| crystal | space group | case | experiment | theory | remark | computed minimum direct energy gap [eV] |
|---|---|---|---|---|---|---|
| α-LiAlO2 | - | -0.5% biaxial strain in the (11-20) plane | - | SCAN | - | 7.904 |
| 4H-SiC | - | +3.6% biaxial strain in the (0001) plane | unstrained SiC (3C, F-43m): smallest direct gap = 6.0 eV (298 K) | PBE0@PBE | - | 4.832 |
| tetragonal PbSiC2 | P-4m2, #115 | on the lattice of SnSiC2 | - | LDA | - | 2.054 |
| tetragonal BaTiO3 | P4mm | - | smallest direct gap = 3.13 eV (tetragonal, single crystal, 298 K, from k^2 extrapolation, optical absorption edge) | GW (G₀W₀@LDA) | - | 3.945 |
| orthorhombic Ga2AlB3As6 | Amm2, #38 | - | - | r²SCAN+D3(BJ) | doubtful: the gap is so narrow that the bands may be crossed or inverted | 0.330 |
| alpha-Al2O3 | - | - | band gap = 8.8 eV | HSE06+D3(BJ) | - | 7.685 |
| ordered TiS1.5Se0.5 | - | 2D slab | - | r2SCAN | doubtful: the gap is so narrow that the bands may be crossed or inverted | 0.125 |
| trigonal ordered Cd0.5Hg0.5S | P3m1, #156 | -3.6% biaxial strain in the (10-10) plane | - | HSE06@PBE | - | 1.086 |
| orthorhombic Ge2N2O | Cmc2_1, #36 | -1.5% uniaxial strain along [001] | - | LDA+SOC | - | 3.024 |
| HAlO2 | - | sheet, +2.4% uniaxial strain in its plane, at right angles to a shortest lattice vector, other dimensions held | - | HSEsol | doubtful: the run may have ended in a false, metastable or unconverged electronic or spin state | 5.904 |
| hexagonal AuCuGa2O4 | P-6m2, #187 | at 9 GPa | - | HSEsol | - | 2.623 |
| TiHfO4 | Cmmm | +1.6% biaxial strain in the (001) plane | - | HSE06 | - | 3.823 |
| orthorhombic HgPNI2 | Amm2, #38 | at 1 GPa | - | HSE06@PBE | - | 1.980 |
| orthorhombic InS | Pnnm, #58 | started as Pnnm | smallest direct gap = 2.58 eV (orthorhombic, single crystal, 10 K, optical absorption) | PBEsol | - | 1.466 |
| W3MoSe8 | Pmm2 | +3.6% uniaxial strain along [010] | - | GFN1-xTB (tight binding) | - | 1.486 |
| orthorhombic BaSiO3 | Amm2, #38 | - | - | HSE06@PBE | - | 5.287 |
| HfZrSi2O8 | I-4m2 | -0.8% uniaxial strain along [100] | - | HSE06@PBE | - | 7.451 |
| hexagonal Al2InGaO6 | P-6m2, #187 | - | - | RPBE | - | 2.050 |
| hexagonal Li3P | P63/mmc | +3% biaxial strain in the (0001) plane | - | GW (G₀W₀@PBEsol) | - | 2.952 |
| trigonal PbZnSSe | P3m1, #156 | - | - | HSE06@PBE | - | 1.616 |
| rhombohedral ordered Hf0.25Ti0.75O2 | R-3m, #166 | on the lattice of HfZr3O8 | - | PBE | - | 1.409 |
| orthorhombic La3Ti2N3O4 | Immm, #71 | - | - | HSE03 | - | 1.938 |
| hexagonal WMoS2Se2 | P-6m2, #187 | -3% biaxial strain in the (0001) plane | WMoS2Se2 (alloy, P63/mmc): optical gap = 1.74 eV (nanostructure, UV-Vis absorbance) | HSE06@PBE | - | 1.823 |
| monoclinic HgZn7SeTe7 | Pm, #6 | - | - | HSE06@PBE | - | 1.310 |